DFT results

Task: estimate the r2SCAN+rVV10 result for HgSiF6 (#148).
Answer: volume 12.0 Å³/atom

Q: What does r²SCAN give for zircon-type VYO4 (+1% [001] uniaxial strain)?
A: The lowest optical phonon at the zone centre (negative if imaginary) is 95.14 cm⁻¹, the mean lattice thermal conductivity at 300 K is 8.042 W/(m K), the lattice thermal conductivity across the c axis at 300 K is 7.119 W/(m K), the lattice thermal conductivity along the c axis at 300 K is 9.889 W/(m K) and the mean lattice thermal conductivity at 300 K with a single isotope of each element is 8.052 W/(m K).
Measurements on VYO4 (I41/amd) find a thermal conductivity of 9.5 W/(m K) (single crystal, along c, undoped, approximate literature average). Measurements on unstrained VYO4 (I41/amd) find a thermal conductivity of 8.9 W/(m K) (in the basal plane, 295 K, quasi-one-dimensional flash method) and a thermal conductivity of 12.1 W/(m K) (along c, 295 K, quasi-one-dimensional flash method).

Task: estimate the r²SCAN result for PbSrBa2S4 (#10).
Answer: volume 30.0 Å³/atom

Q: What does AM05 give for AlRh2W (#123)?
A: The density of states within about 0.2 eV of the Fermi level is 0.305 states/eV per atom and the mean Fermi velocity is 6.071 10⁵ m/s.

Q: What does HSE give for PdPt2Ir (#123)?
A: The lowest optical phonon at the zone centre (negative if imaginary) is 84.94 cm⁻¹.

Task: estimate the GGA-PBEsol result for Al2Y (#191).
Answer: density 3.872 g/cm³, mean distance to the nearest neighbour 2.788 Å, lattice constant a 4.531 Å, lattice constant c 3.447 Å and mean distance from the Al site to its 3 nearest neighbours 2.616 Å
In the lab, Al2Y (Fd-3m) shows a density of 3.933 g/cm³ (X-ray density).

Q: What does r2SCAN+rVV10 give for HgMn4S2Te3 (R3m) (on the lattice of HgZn4S2Te3)?
A: The density of states within about 0.2 eV of the Fermi level is 0.201 states/eV per atom, the spin polarisation near the Fermi level is -67.49 % and the largest spin moment on one atom is 4.481 μB.

Task: estimate the DFT-LDA result for In2Ga2Al2Sb5As (P1).
Answer: calculated band gap 0.22 eV

Q: What does GGA-PBEsol give for CTiV (#156) (m/n superlattice, m = 3, n = 3)?
A: The density of states within about 0.4 eV of the Fermi level is 0.824 states/eV per atom.

Q: What does GGA-PBEsol give for ordered Ba0.25Sr0.5Ca0.25O (#65) (-2.4% equibiaxial strain in (001)) (remark: without LO-TO splitting)?
A: The top optical phonon is 441 cm-1.

Task: estimate the DFT-LDA result for Zn2Ag2Ca (#139) (remark: without LO-TO splitting).
Answer: top optical phonon 251 cm-1

Task: estimate the HSE result for AlAgSe2 (#115) (+2.4% equibiaxial strain in (001)).
Answer: calculated smallest direct gap 1.707 eV
Measurements on unstrained AlAgSe2 (chalcopyrite, I-42d) find a band gap of 2.55 eV.